DFT results

Within SevenNet-0 (machine-learned potential), rhombohedral C1 Sn1 Zr6 (space group R-3) is found to have a volume of 21 Å³ per atom.

Within PET-OMat-S+D3(BJ) (machine-learned potential), C8H6F3NO (space group P-1) (at 1.5 GPa) is found to have a volume of 9 Å³ per atom. In experiments on C8H6F3NO (P-1) at ambient pressure, the volume is 10.30 Å³/atom (150 K, diffraction).